When Na2Zn2GeSn [P-6m2] is calculated with AM05, the calculated band gap is 0.0 eV.
We ran HSE06 on Lu3O4At [P4/mmm] and found that its calculated band gap is 2.7 eV.
When HfTaSnTe6 [P3m1] (+2% uniaxial strain along [11-20]) is calculated with MVS, the calculated band gap is 0.0 eV.
We ran HSE06 on W5MoN6 [P3m1] (biaxial ε_∥ = +1%, (0001) plane) and found that its calculated band gap is 0.0 eV.
When ordered Al0.875In0.125As [P-3m1] is calculated with r2SCAN, the calculated band gap is 0.0 eV.
Measurements on SrCuO2 (Cmcm) find an optical gap of 1.42 eV (roughly, for light polarised along the Cu–O chains, at 300 K, by optical absorption and photoreflectance, on a single crystal). We ran r2SCAN+rVV10 on orthorhombic SrCuO2 (uniaxial strain ∥ [010]: -1%) and found that its calculated band gap is 0.0 eV.
When V2AlC (P63/mmc) is measured, the band gap is 0 eV (MAX phase, a metal, no gap). We ran vdW-DF3-opt1 on 211 MAX phase vanadium aluminum carbide and found that its calculated band gap is 0.0 eV.
We ran MVS on Li2LaYS4 [I-4m2] and found that its calculated band gap is 2.8 eV.
When alpha-hexacelsian (barium aluminosilicate) is calculated with revPBE0, the calculated band gap is 7.6 eV.
We ran HSE06 on WRuCo4 [F-43m] and found that its calculated band gap is 0.0 eV.
When Sn3HfSSe7 [Cm] is calculated with optB88-vdW, the calculated band gap is 0.0 eV.
When BaSc2FeO6 [R-3] is calculated with r2SCAN, the calculated band gap is 0.6 eV.
We ran HSE06 on Mg3Pb4S3Se4 [R3m] (under +2.25% shear between [11-20] and [0001]) and found that its calculated band gap is 0.7 eV.
When double perovskite strontium aluminum tantalate [Fm-3m] (uniaxial strain ∥ [110]: -2%) is calculated with TPSSh, the calculated band gap is 4.5 eV.
When Hf3Mn2Pd [P4/mmm] (+1% biaxial strain in the (110) plane) is calculated with PBEsol, the calculated band gap is 0.0 eV.
When VMoS2Se2 [R3m] is calculated with rev-vdW-DF2, the calculated band gap is 0.0 eV.